| Crystal | Symmetry | System | Theory | Remark | Calculated band gap E_g [eV] | measured |
|---|---|---|---|---|---|---|
| ruthenium nickel silicide (RuNi2Si3) | P4/mmm | keeping the RuNi2Ga3 lattice | HISS | - | 0.00 | - |
| zinc-blende beryllium telluride | - | uniaxial [001] strain of +1.5%, laterally clamped | HSE06 | - | 2.68 | unstrained BeTe (zinc blende, F-43m): band gap 2.8 eV (300 K, indirect, optical reflection) |
| M-YTaO4 | C2/c | - | rev-vdW-DF2 | - | 3.99 | optical gap 5.0 eV (single crystal, absorption edge from Tauc plots of polarized transmittance) |
| hafnium ruthenium silicide (HfRu2Si2) | I4/mmm | - | optB88-vdW | - | 0.00 | - |
| zinc tungsten nitride (Zn3WN4) | I-42m | -3% (100) biaxial strain, out-of-plane dimension fixed | HSE06 | - | 3.34 | unstrained Zn3WN4 (Pmn21): band gap 4.0 eV (powder, diffuse reflectance) |
| Zr5Co intermetallic | P4/mmm | shear strain of +3% between the [100] and [001] directions | HSE06 | - | 0.00 | - |
| HfTi2V6Mn3 intermetallic | Immm | - | HSE06 | - | 0.00 | - |
| strontium zinc gallium germanide (SrZn2GaGe) | Imm2 | - | r2SCAN+rVV10 | - | 0.00 | - |
| LaPtBiO6 | P312 | - | GW (G0W0@HSE06) | - | 3.17 | - |
| sodium rhodium sulfide (NaRhS2) | P-3m1 | uniaxial [11-20] strain of +2%, laterally clamped | PBE0 | - | 2.75 | - |
| sodium strontium zinc arsenide (NaSrZnAs) | Imm2 | - | r2SCAN | - | 0.63 | - |
| Zn2SSe | P-4m2 | - | HSE12 | - | 3.04 | - |
| hafnium molybdenum germanide (HfMo5Ge2) | P-4m2 | - | HSE06 | - | 0.00 | - |
| Ba2LiO2Br | R-3m | keeping the Sr2LiO2Br lattice | HISS+SOC | - | 5.12 | - |
| ordered AlP0.875As0.125 | P3m1 | keeping the Ga8P7As lattice | HSE06 | - | 2.35 | - |
| rhombohedral perovskite potassium niobium oxide | - | biaxial ε_∥ = +1%, (10-10) plane | r2SCAN | - | 2.58 | - |
| vanadium rhenium copper arsenide (V4ReCu3As4) | I4mm | - | HSEsol | - | 0.00 | - |
| GeSi3C3Sn | Cm | - | HSE06 | - | 0.60 | - |
| hafnium tantalum niobium carbide (Hf2TaNbC4) | I4/mmm | - | LDA | - | 0.00 | - |
| vanadium iron fluoride (VFeF6) | R-3 | biaxial ε_∥ = -1%, (0001) plane | HSE06 | doubtful | 2.50 | - |
| ordered Sn0.5Ge0.5 | P3m1 | under 3 GPa | PBEsol | - | 0.00 | - |
| MgZn3SeTe3 | Pmm2 | - | PBEsol+SOC | - | 0.96 | - |
| Al4AsSb3 | Amm2 | at 1 GPa | revTPSS | - | 0.64 | - |
| Sr2K2AsPO8 | Amm2 | on the lattice of Sr2Ag2AsPO8 | DD-RSH-CAM+SOC | - | 8.73 | - |
| Cu2CdSiTe2S2 | Fmm2 | - | PBEsol | - | 0.34 | - |
| Rh2AgIn intermetallic | P4/mmm | keeping the Rh2ZnIn lattice | HSE03 | - | 0.00 | - |
| CO2 | C2 | -1% biaxial strain in the (001) plane | AM05 | - | 7.71 | - |
| HfNbZn6 intermetallic | P4/mmm | - | PBEsol+DMFT | - | 0.00 | - |
| cobalt rhodium sulfide (CoRh3S8) | R-3m | - | HSE06 | - | 0.00 | - |
| Ca2Ag6AlGa3 intermetallic | P-6m2 | - | r2SCAN | - | 0.00 | - |
| lead gold oxide (Pb5Au2O8) | I4/mmm | - | HSE12s | - | 0.73 | - |
| ordered Mg0.5Cd0.5Cu | Fm-3m | - | r2SCAN | - | 0.00 | - |